Simulation summary

- TlAlO2 (Fd-3m): LDA ⟨ε∞⟩ 5.411
- ordered Si0.5Ge0.5 (P-6m2, No. 187), -2% axial strain in the [11-20] direction: PBEsol (remark: without LO-TO splitting) highest Γ-point phonon frequency 458 cm⁻¹ [experiment: Si0.5Ge0.5 (diamond-type random alloy, Fd-3m): highest zone-centre phonon = 490 cm⁻¹ (film, 300 K, Raman scattering)]